Simulation summary

MACE-MPA-0 (machine-learned potential) gives Nb<sub>2</sub>PbBaO<sub>6</sub> [P4/mmm] (remark: without LO-TO splitting) a highest-frequency Γ mode without LO–TO splitting of 442 cm-1.

r²SCAN predicts that Mn3RhN [Pm-3m] (at 12 GPa) has a lowest zone-center optical phonon frequency (negative if imaginary) of -174.3 cm-1.

PBEsol gives a sheet of ZrSSe (remark: doubtful) an E<sub>vac</sub> − E<sub>CBM</sub> of 5.19 eV.

r²SCAN predicts that SnGe<sub>3</sub> [P-3m1] (under biaxial strain of +4.5% in the (0001) plane) has a cell volume per atom of 27.8 Å³/atom.

MACE-MPA-0 (machine-learned potential) predicts that InBN<sub>2</sub> [Pmmn] has a cell volume per atom of 12.6 Å³/atom.

RPBE predicts that NiCo<sub>2</sub>Fe [P4/mmm] (-1% axial strain in the [100] direction) has a DOS near E<sub>F</sub> (about ±0.2 eV) of 0.850 states/eV per atom, a spin polarization near E<sub>F</sub> of -58.04 % and a largest local spin magnetic moment μ<sub>spin</sub> of 2.536 Bohr magnetons.

MS2 gives AlGa<sub>6</sub>P<sub>2</sub>As<sub>5</sub> [Cm] (uniaxial ε_[100] = +1%, ε<sub>⊥</sub> = 0) a calculated band gap of 1.12 eV.

GFN1-xTB (tight binding) gives Ga<sub>5</sub>In<sub>2</sub>N<sub>7</sub> [I-4m2] a lowest zone-center optical phonon frequency (negative if imaginary) of 54.63 cm-1.

PET-OMat-S (machine-learned potential) gives YSc4InN6 [P4mm] a formation energy per atom of -1.53 eV per atom.

RPBE gives L12 Co<sub>3</sub>Nb [Pm-3m] a cell volume per atom of 12.3 Å³/atom.

PBE predicts that AlGaSb<sub>2</sub> [C2/m] (under biaxial strain of +1% in the (001) plane) (remark: doubtful) has a strain-induced change in total energy of 1.662 meV atom⁻¹.

WC predicts that W<sub>3</sub>Ta<sub>5</sub> [Im-3m] has a DOS near E<sub>F</sub> (about ±0.2 eV) of 0.940 states/eV per atom.

PBEsol predicts that cadmium sulfide (CdS) [P6<sub>3</sub>mc] has a cell volume per atom of 24.8 Å³/atom. Experiment gives CdS (F-43m) a volume of 24.81 Å³/atom (diffraction).

PBE+SOC gives B2 nickel monosilicide a calculated band gap of 0.00 eV. Experimentally, NiSi (Pnma) has a band gap of 0 eV (metallic, no gap).

PBEsol gives hcp Ru [P63/mmc] (-1% biaxial strain in the (0001) plane) a DOS near E<sub>F</sub> (about ±0.2 eV) of 0.779 states/eV per atom, a mean Fermi velocity ⟨v<sub>F</sub>⟩ of 6.713 10⁵ m/s, a strain-induced change in total energy of 6.560 meV atom⁻¹ and a mean in-plane stress σ<sub>∥</sub> (positive = tensile) of -7.741 GPa.

PBEsol gives rhombohedral antimony [R-3m] (+1% axial strain in the [11-20] direction) a strain-induced change in total energy of 0.449 meV atom⁻¹ and a uniaxial stress (tension positive) of 0.598 GPa.

BLYP gives AgLaO<sub>2</sub> [P6<sub>3</sub>/mmc] (under an applied pressure of 10 GPa) a cell volume per atom of 18.6 Å³/atom.

HSE06@PBE gives ZrO2 [P42/nmc] (-1.5% uniaxial strain along [110]) a calculated band gap of 6.10 eV. As measured, unstrained ZrO2 (tetragonal, P42/nmc) has a band gap of 5.8 eV.

PBE predicts that Al<sub>3</sub>Ga<sub>3</sub>P<sub>5</sub>As [Pmm2] (-0.5% axial strain in the [100] direction) has a cell volume per atom of 21.2 Å³/atom.

PBE+D4 predicts that In<sub>2</sub>CaSi<sub>2</sub> [P4mm] (+1% axial strain in the [001] direction) has a cell volume per atom of 27.4 Å³/atom.

r²SCAN gives MnFeGe [P63/mmc] a magnetization M of 1.56 μB per atom.

PBEsol predicts that Co<sub>2</sub>Mn [P-3m1] (under an applied pressure of 7.5 GPa) has a DOS near E<sub>F</sub> (about ±0.2 eV) of 1.476 states/eV per atom and a mean Fermi velocity ⟨v<sub>F</sub>⟩ of 2.965 10⁵ m/s.

PBE+D3(BJ) gives 1T-platinum diselenide (remark: without LO-TO splitting) a highest-frequency Γ mode without LO–TO splitting of 216 cm-1.

PET-MAD-S 1.6 (machine-learned potential) predicts that ZnGeTi<sub>2</sub>O<sub>6</sub> [R3] (under biaxial strain of -1% in the (0001) plane) has a cell volume per atom of 11.0 Å³/atom.

r²SCAN predicts that PbCa<sub>3</sub>F<sub>8</sub> [P4/mmm] (sheared by +5.4% between the [110] and [001] axes) has a calculated direct band gap of 5.028 eV.

HSE06 predicts that Nb<sub>2</sub>Na<sub>2</sub>O<sub>3</sub>S<sub>3</sub> [R3] has a calculated band gap of 1.88 eV.

PBEsol predicts that Ga<sub>3</sub>AuLa [I-4m2] has a DOS near E<sub>F</sub> (about ±0.2 eV) of 0.259 states/eV per atom.

PBEsol predicts that Hg<sub>2</sub>CdSe<sub>3</sub> [P3m1] has a D<sub>calc</sub> of 7.222 g/cm^3, a mean nearest-neighbour (NN) spacing of 2.651 Å, a lattice parameter a of 4.336 Å, a c-axis lattice parameter of 10.60 Å and a ⟨d⟩ from the Se site to its 4 NNs of 2.653 Å.

RPBE predicts that zinc blende aluminum phosphide (under biaxial strain of +2.25% in the (001) plane, other dimensions fixed) has a static dielectric constant κ of 10.7. Measurements on unstrained AlP (zincblende, F-43m) find a static permittivity of 9.8 (298 K).

PBE gives Zr3Mo3Si2 [R32] (+2% biaxial strain in the (0001) plane) a DOS near E<sub>F</sub> (about ±0.2 eV) of 1.011 states/eV per atom.

SevenNet-0 (machine-learned potential) predicts that Sn<sub>3</sub>STe<sub>2</sub> [P-3m1] (uniaxial ε_[0001] = +2%, ε<sub>⊥</sub> = 0) (remark: without LO-TO splitting) has a highest-frequency Γ mode without LO–TO splitting of 183 cm-1.

r²SCAN gives WTi<sub>2</sub>Ge<sub>6</sub> [C222] (under biaxial strain of +1.5% in the (001) plane) a lattice parameter a of 4.964 Å, a b lattice parameter of 8.606 Å, a c-axis lattice parameter of 6.670 Å, a D<sub>calc</sub> of 8.337 g/cm^3, a mean nearest-neighbour (NN) spacing of 2.633 Å and a shortest W–X distance (X in the first shell) of 2.653 Å.